DFT results

Q: What does DFT (PBEsol) give for antifluorite magnesium silicide (ε_[111] = +2%, uniaxial)?
A: The polycrystalline transverse sound velocity is 4.774 km/s and the Debye temperature from elastic constants is 563.8 K.
Experimentally, unstrained Mg2Si (Fm-3m) has a Debye temperature of 398 K.

Q: What does PBE+D3 give for wurtzite GaN [P63mc] (-0.8% biaxial strain in the (11-20) plane)?
A: The elastic strain energy is 1.803 meV atom⁻¹ and the mean in-plane stress (negative in compression) is -3.013 GPa.

Task: estimate the PET-OMat-S (machine-learned potential) result for defect chalcopyrite cadmium gallium selenide.
Answer: cell volume per atom 27.1 A^3/atom
Experimentally, it has a volume of 25.28 Å³/atom (diffraction).

Task: estimate the DFT-LDA result for rock-salt titanium carbide [Fm-3m].
Answer: cell volume per atom 9.6 A^3/atom
Measurements on it find a volume of 10.13 Å³/atom (diffraction).